Task: estimate the DFT-PBE result for PtNi6 (C2/m) (no spin).
Answer: volume 11.7 Å³/atom

Task: estimate the DFT-PBE result for SnTiZr2S8 (C2/m) (biaxially strained by +1.6% in the (100) plane).
Answer: volume 23.8 Å³/atom

Task: estimate the DFT (r2SCAN) result for W3Nb2TaC5 (Cm) (biaxially strained by -1% in the (010) plane).
Answer: volume 11.5 Å³/atom

Task: estimate the CHGNet 0.3.0 (machine-learned potential) result for NaCl-type ZnS.
Answer: volume 16.7 Å³/atom
In the lab, ZnS (16-layer polytype, P63mc) shows a volume of 19.78 Å³/atom (diffraction).

Q: What does MACE-MPA-0+D3(BJ) (machine-learned potential) give for IrCaS2O (Cmcm) (at 7.5 GPa)?
A: The volume is 14.8 Å³/atom.

Task: estimate the DFT (r2SCAN) result for Zn3Sn2O5 (Imm2).
Answer: volume 15.5 Å³/atom

Task: estimate the DFT (LDA) result for AlScYN3 (I4mm).
Answer: volume 11.4 Å³/atom

Q: What does DFT-PBE give for Fe3Zr2Ge (P63/mmc) (uniaxially strained by +2% along [0001])?
A: The volume is 15.0 Å³/atom.

Task: estimate the DFT-PBE result for Sn3Ni3Sb (Cm) (biaxially strained by +0.5% in the (100) plane).
Answer: volume 18.5 Å³/atom

Q: What does DFT-PBEsol give for Sr2HfZrO6 (Fm-3m) (at 15 GPa)?
A: The volume is 13.0 Å³/atom.

Task: estimate the DFT-PBEsol result for Sc3InO6 (R3).
Answer: volume 11.8 Å³/atom

Task: estimate the DFT-PBEsol result for Al2FeCrGe2 (P-4m2) (biaxially strained by +2% in the (100) plane).
Answer: volume 14.9 Å³/atom

Task: estimate the PET-MAD-S 1.6 (machine-learned potential) result for Al2SrGe2 (P-3m1).
Answer: volume 23.2 Å³/atom

Q: What does DFT-PBE give for Nb2TiZrN4 (C2/m) (uniaxially strained by -1% along [100])?
A: The volume is 10.8 Å³/atom.

Q: What does GFN1-xTB (tight binding) give for CSi5 (Imm2) (at 2 GPa)?
A: The volume is 17.5 Å³/atom.

Q: What does PET-OMAD-S (machine-learned potential) give for Ga2CaP2 (P63/mmc) (at 1 GPa)?
A: The volume is 20.2 Å³/atom.

Q: What does AM05 give for TaLi2SbO6 (R-3)?
A: The volume is 10.8 Å³/atom.

Q: What does SevenNet-0 (machine-learned potential) give for In2GaAlO6 (Cm) (-1% biaxial strain in the (001) plane)?
A: The volume is 12.0 Å³/atom.

Q: What does MACE-MPA-0 (machine-learned potential) give for PtGeAs (F-43m)?
A: The volume is 19.0 Å³/atom.

Q: What does PET-MAD-S 1.6 (machine-learned potential) give for hexagonal WN (P-6m2) (biaxially strained by +1% in the (0001) plane)?
A: The volume is 10.3 Å³/atom.
In the lab, unstrained WN (P-6m2) shows a volume of 10.23 Å³/atom (diffraction).

Task: estimate the MACE-MPA-0 (machine-learned potential) result for Ag2SnCl6 (P4/mnc).
Answer: volume 29.6 Å³/atom

Q: What does DFT (r2SCAN) give for Hf3Si3N8 (Imm2)?
A: The volume is 11.1 Å³/atom.

Task: estimate the Tersoff (force field) result for Si7C (P-43m) (+1% uniaxial strain along [001]).
Answer: volume 17.0 Å³/atom

Q: What does AM05 give for TiBi2MgO6 (R3)?
A: The volume is 12.6 Å³/atom.

Q: What does DFT-PBEsol give for Zn3CdMg2O6 (Pmmm)?
A: The volume is 10.3 Å³/atom.

Q: What does PET-OMAD-S+D3(BJ) (machine-learned potential) give for ZrHfCl8 (P2) (biaxially strained by -0.75% in the (001) plane)?
A: The volume is 25.2 Å³/atom.

Task: estimate the DFT-PBEsol result for ZnSiN2 (R3m) (biaxially strained by -3% in the (10-10) plane).
Answer: volume 10.1 Å³/atom

Q: What does PET-MAD-S 1.6 (machine-learned potential) give for Mg2CdZnSe4 (Pm) (+2% uniaxial strain along [100])?
A: The volume is 26.2 Å³/atom.

Q: What does MACE-MPA-0+D3(BJ) (machine-learned potential) give for H2Sb2HfO6 (P-3m1)?
A: The volume is 14.8 Å³/atom.

Task: estimate the DFT-PBE result for Co2TbSi (Pnma).
Answer: volume 15.0 Å³/atom

Task: estimate the DFT (LDA) result for WMoN2 (Pmma) (remark: doubtful: the cells may differ in a second way, such as a distortion that only some of them made, so their differences needn't come from the stated change).
Answer: volume 9.8 Å³/atom

Q: What does MACE-MPA-0 (machine-learned potential) give for Sc4Fe2InAl (Pmmm)?
A: The volume is 18.1 Å³/atom.